zirconium cobalt boride ZrCo3B2 (P6/mmm) / optB88-vdW (remark: doubtful: it includes the strain energy of another functional's geometry) / energy of formation -0.57 eV/atom
tin carbide Sn3C5 (P-43m) / r2SCAN (remark: doubtful: it includes the strain energy of another functional's geometry) / energy of formation 1.15 eV/atom
intermetallic SnPb5 (I-4m2), at 1 GPa / PBEsol / density of states within about 0.2 eV of the Fermi level 0.235 states/eV per atom
intermetallic FeNi5 (P-3m1), +2.4% uniaxial strain along [0001] / PBE / mean transverse strain -0.490 %
tetragonal BiOBr (P4/nmm), +2.4% biaxial strain in the (001) plane, other dimensions held / PBE+D3(BJ) / mean distance to the nearest neighbour 2.653 Å / shortest distance from Br to its first shell of neighbours 3.233 Å / longest distance from Br to its first shell of neighbours 4.121 Å
potassium vanadium niobium oxide K2VNbO6 (Fm-3m) / PBEsol / computed smallest direct gap 0.550 eV
ordered GeS0.5Te0.5 (P4/mmm), at 6 GPa / rVV10 / volume 22.9 Å³/atom
K2NiF4-type dicalcium silicate (I4/mmm), -1% biaxial strain in the (110) plane / PBEsol (remark: without LO-TO splitting) / top optical phonon 764 cm-1
Rb2CaH2Cl2 (P4/mmm) / r2SCAN+rVV10 / volume 28.4 Å³/atom
cadmium zinc oxide CdZn2O3 (Imm2), +0.75% biaxial strain in the (001) plane / HSE06@PBE / computed band gap 1.72 eV
gallium aluminum phosphide GaAl6P7 (R3m), +3% uniaxial strain along [1-100], other dimensions held / GFN1-xTB (tight binding) / energy relative to the unstrained cell 7.257 meV/atom / uniaxial stress, positive in tension 3.514 GPa
zinc aluminum hafnium oxide ZnAl2HfO6 (P-3m1) / MACE-MPA-0+D3(BJ) (machine-learned potential) (remark: without LO-TO splitting) / top optical phonon 832 cm-1
NiAs-type molybdenum mononitride, +3% uniaxial strain along [1-100] / PBE / lattice constant a 2.917 Å / lattice constant c 5.643 Å / density 8.952 g/cm³ / mean distance to the nearest neighbour 2.182 Å / shortest distance from N to its first shell of neighbours 2.182 Å / longest distance from N to its first shell of neighbours 2.191 Å; vs observed: unstrained MoN (hexagonal): density 9.2 g/cm³ (298 K)
ruthenium cobalt platinum silicide RuCo2PtSi8 (R3m), -3% biaxial strain in the (0001) plane / PBE / lattice constant a 3.744 Å / lattice constant c 41.44 Å / density 6.326 g/cm³ / mean distance to the nearest neighbour 2.333 Å / shortest distance from Co to its first shell of neighbours 2.250 Å / longest distance from Co to its first shell of neighbours 2.362 Å
gallium(II) sulfide (GaS), two-dimensional crystal / PBE+D3 / computed smallest direct gap 2.554 eV
purple plague (AuAl2) (Fm-3m) / PBE / volume 18.8 Å³/atom; vs observed: volume 18.00 Å³/atom (diffraction)
Cr4C3N (Pm-3m), on the lattice of Nb4C3N / PBEsol / computed band gap 0.00 eV
lithium tantalum niobium oxide Li2TaNbO6 (R3) / MACE-MPA-0 (machine-learned potential) / volume 11.7 Å³/atom
TiSiO4 (Cmmm), +0.5% biaxial strain in the (001) plane / LDA / volume 9.0 Å³/atom
In2O2Te (I4/mmm) / vdW-DF-cx (remark: doubtful: it includes the strain energy of another functional's geometry) / energy of formation -0.99 eV/atom
iron(III) sulfide (Fe2S3) (R-3c), -3% uniaxial strain along [0001] / r2SCAN / energy relative to the unstrained cell 6.448 meV/atom / uniaxial stress, positive in tension -5.288 GPa
ordered OsGe0.25Si0.75 (R3) / SevenNet-l3i5 (machine-learned potential) / lowest optical phonon at the zone centre (negative if imaginary) 85.72 cm⁻¹
CuPAsI (Pmm2) / PBEsol+SOC (remark: doubtful: it includes the strain energy of another functional's geometry) / energy of formation 0.32 eV/atom
InGa3Te4 (P3m1) / PBE+D3(BJ) (remark: doubtful: the gap is so narrow that the bands may be inverted) / mean electron mass 0.34 m_e
Y4Sc3InN8 (P2/m), +2% uniaxial strain along [001], other dimensions held / PBEsol (remark: doubtful) / mean electron mass 0.23 m_e
ordered Ta0.25Nb0.75N (Pmm2) / r2SCAN / density of states within about 0.4 eV of the Fermi level 0.496 states/eV per atom
MgPb2Se2Te (P-3m1), +1.6% uniaxial strain along [0001] / PBE / volume 28.7 Å³/atom
zinc bismuth titanium oxide ZnBi2TiO6 (P4mm) / LDA / computed smallest direct gap 2.228 eV
TaMoN2 (P4/mmm), on the lattice of TaNbN2 / PBEsol / density of states within about 0.2 eV of the Fermi level 0.604 states/eV per atom / largest spin moment on one atom 0.000 μB
intermetallic Fe6CoPd (Amm2) / SCAN / net moment 2.37 μB/atom
ordered ZnS0.5Se0.5 (Cm) / PBE / energy of formation -0.74 eV/atom
Ni6BSi2 (P-62m) / PBEsol / density of states within about 0.2 eV of the Fermi level 0.457 states/eV per atom